First-principles data

Crystal & Space group & System & Functional & Remark & Result & lab value \\
\hline
Mg2TeSe & P-4m2 & - & derived from G₀W₀@HSE06 & - & G0W0 correction to the HSE06 band gap 1.02 eV & - \\
(110) cubic RhCrTi2 surface & Fm-3m, No. 225 & - & r²SCAN & - & γ_surf 2.10 J/m^2 & - \\
(112) orthorhombic Fe2MnB4 surface & Immm, No. 71 & - & r²SCAN & - & γ_surf 1.98 J/m^2 & - \\
orthorhombic HfSb2 & Immm, No. 71 & spin polarization neglected & r2SCAN+rVV10 & - & G 34.6 GPa; Young's modulus 91.2 GPa & - \\
tetragonal ZnPt6Fe & P4/mmm, No. 123 & - & PBEsol+DMFT at 600 K with a fixed double counting, paramagnetic & - & DMFT bandgap Eg in the PM phase 0.0 eV; maximum DMFT instantaneous local moment √⟨m_z²⟩ 3.02 Bohr magnetons; long-lived local magnetic moment (DMFT) 2.87 Bohr magnetons & - \\
(10-10) hexagonal VLaGe3 surface & P6_3/mmc, No. 194 & - & r²SCAN & - & work function Φ 3.80 eV & - \\
tetragonal SiS2 & I-42d, No. 122 & - & r2SCAN+rVV10 & - & atomic volume 21.7 Å³/atom & volume 21.34 Å³/atom (diffraction) \\
rhombohedral AlCoFe6 & R-3m, No. 166 & - & r²SCAN & - & formation enthalpy -0.13 eV per atom & - \\
NiOsO4 & Cmmm & - & r²SCAN & - & atomic volume 10.2 Å³/atom & - \\
cubic LiCs2SbCl6 & Fm-3m, No. 225 & - & r²SCAN & - & density ρ 3.46 g cm⁻³; formation energy with respect to competing phases 7 meV/atom; cohesive energy 3.12 eV per atom & - \\
NaFe6Ge6 & Immm & - & r²SCAN & - & formation enthalpy -0.05 eV per atom & - \\
(001) orthorhombic Pt5BaGe2 surface & Immm, No. 71 & - & r²SCAN & - & work function Φ 2.84 eV & - \\
Ca2(Se2O5)(SeO3) & P-1 & - & HSE & - & computed smallest direct gap 4.97 eV; computed energy gap including spin-orbit interaction 4.92 eV & - \\
Tb3Pt2Cd3 & P-62m & - & r²SCAN & 4f moments left out & magnetic moment 0.00 μB/atom & - \\
Li2O & Pnma & - & r²SCAN & - & atomic volume 7.6 Å³/atom & Li2O (Fm-3m): volume 8.22 Å³/atom (diffraction) \\
orthorhombic CaSr2O3 & Fddd, No. 70 & - & r²SCAN & - & density ρ 4.55 g cm⁻³; formation energy with respect to competing phases 26 meV/atom; cohesive energy 5.40 eV per atom & - \\
Ti2ZnGe3 & Amm2 & - & r²SCAN & - & density ρ 6.68 g cm⁻³; formation energy with respect to competing phases 44 meV/atom; cohesive energy 4.13 eV per atom; electronic density of states at the Fermi level N(EF) 0.47 per eV per atom & - \\
(321) tetragonal MnNb8 surface & I4/mmm, No. 139 & - & r²SCAN & - & work function Φ 3.80 eV & - \\
(121) orthorhombic MoYO3 surface & Pnma, No. 62 & - & r2SCAN+U & - & γ_surf 1.59 J/m^2 & - \\
hexagonal Mn3Ge & P63/mmc & - & PBEsol+DMFT at 600 K with a fixed double counting, paramagnetic & - & DMFT bandgap Eg in the PM phase 0.0 eV; maximum DMFT instantaneous local moment √⟨m_z²⟩ 3.22 Bohr magnetons; largest dynamically screened local magnetic moment along a single axis in the paramagnetic phase (DMFT) 2.85 Bohr magnetons & Mn3Ge (phase not stated): band gap 0 eV (a metal, no gap) \\
monoclinic AgLi4F5 & C2/m, No. 12 & - & r²SCAN & - & atomic volume 9.8 Å³/atom & - \\
orthorhombic Cu13Li3 & Amm2, No. 38 & - & r²SCAN & the crystal is unstable & energy released in the reaction with solid sulfur 4.48 eV per S atom & - \\
cubic AlSrBaSbO6 & F-43m, No. 216 & - & HSE & - & computed smallest direct gap 3.66 eV; computed energy gap including spin-orbit interaction 3.66 eV & - \\
orthorhombic AlMnGe & Fdd2, No. 43 & - & r²SCAN & - & G 73 GPa; Young's modulus 170 GPa & - \\